Calculated properties

1. tetragonal Mn2Ba3S7 (I4/mmm): r2SCAN meta-GGA (remark: without LO-TO splitting) highest-frequency Γ mode without LO–TO splitting 316 cm^-1
2. monoclinic WV3Se8 (Cm): r2SCAN+rVV10 (remark: without LO-TO splitting) highest-frequency Γ mode without LO–TO splitting 353 cm^-1
3. monoclinic PdGeTeS2 (C2/m): r2SCAN+rVV10 (remark: without LO-TO splitting) highest-frequency Γ mode without LO–TO splitting 404 cm^-1
4. tetragonal CuAgBa2S2F2 (P-4m2): r2SCAN meta-GGA (remark: has imaginary modes; without LO-TO splitting) highest-frequency Γ mode without LO–TO splitting 294 cm^-1
5. wulfenite (MoPbO4) (I41/a): r2SCAN meta-GGA (remark: without LO-TO splitting) highest-frequency Γ mode without LO–TO splitting 884 cm^-1 [measured: highest zone-centre phonon 866 cm⁻¹ (powder, Raman)]
6. trigonal Ac2O3 (P-3m1): r2SCAN meta-GGA (remark: without LO-TO splitting) highest-frequency Γ mode without LO–TO splitting 421 cm^-1
7. BaSi(BO3)2 (R-3): r2SCAN meta-GGA (remark: without LO-TO splitting) highest-frequency Γ mode without LO–TO splitting 1262 cm^-1
8. hexagonal DyCoC6N6 (P63/mmc): r2SCAN meta-GGA (remark: without LO-TO splitting) highest-frequency Γ mode without LO–TO splitting 2265 cm^-1
9. tetragonal ordered Fe3Ge0.5Si0.5 (P4/mmm): r2SCAN meta-GGA (remark: without LO-TO splitting) highest-frequency Γ mode without LO–TO splitting 340 cm^-1
10. triclinic AuPb2I7 (P-1): r2SCAN+rVV10 (remark: without LO-TO splitting) highest-frequency Γ mode without LO–TO splitting 185 cm^-1
11. CuMnVO4 (Cmcm): r2SCAN+U (remark: without LO-TO splitting) highest-frequency Γ mode without LO–TO splitting 827 cm^-1
12. monoclinic TiFe2O4 (C2/c): r2SCAN+U (remark: without LO-TO splitting) highest-frequency Γ mode without LO–TO splitting 673 cm^-1 [measured: TiFe2O4 (alloy, Fd-3m): highest zone-centre phonon 679 cm⁻¹ (Raman)]
13. monoclinic FeC6O2N6H8 (C2/m): r2SCAN+rVV10 (remark: has imaginary modes; without LO-TO splitting) highest-frequency Γ mode without LO–TO splitting 3280 cm^-1
14. monoclinic CuRhS2O8 (C2/m): r2SCAN meta-GGA (remark: without LO-TO splitting) highest-frequency Γ mode without LO–TO splitting 1199 cm^-1
15. tetragonal CrTmO4 (I4122): r2SCAN+U (remark: without LO-TO splitting) highest-frequency Γ mode without LO–TO splitting 907 cm^-1
16. monoclinic Lu2GeO5 (C2/c): r2SCAN meta-GGA (remark: without LO-TO splitting) highest-frequency Γ mode without LO–TO splitting 838 cm^-1
17. tetragonal ordered BeSn0.5Si0.5P2 (I-4): r2SCAN meta-GGA (remark: without LO-TO splitting) highest-frequency Γ mode without LO–TO splitting 598 cm^-1
18. trigonal W3Te2Se2S2 (P3m1): r2SCAN+rVV10 (remark: has imaginary modes; without LO-TO splitting) highest-frequency Γ mode without LO–TO splitting 412 cm^-1
19. tetragonal Co2PrGe2 (I4/mmm): r2SCAN meta-GGA (remark: without LO-TO splitting) highest-frequency Γ mode without LO–TO splitting 275 cm^-1
20. pre-perovskite TiPbO3: r2SCAN meta-GGA (remark: without LO-TO splitting) highest-frequency Γ mode without LO–TO splitting 838 cm^-1 [measured: TiPbO3 (tetragonal, P4mm): highest zone-centre phonon 794 cm⁻¹ (single crystal, A1(LO3) mode, Raman)]
21. cubic VMgO2 (Fd-3m): r2SCAN+U (remark: without LO-TO splitting) highest-frequency Γ mode without LO–TO splitting 571 cm^-1
22. LiAsSe2 (Cc): r2SCAN meta-GGA (remark: without LO-TO splitting) highest-frequency Γ mode without LO–TO splitting 282 cm^-1
23. orthorhombic HfInCuSeS2 (Cmcm): r2SCAN meta-GGA (remark: without LO-TO splitting) highest-frequency Γ mode without LO–TO splitting 309 cm^-1
24. rhombohedral InCdSbTe (R3m): r2SCAN+rVV10 (remark: without LO-TO splitting) highest-frequency Γ mode without LO–TO splitting 182 cm^-1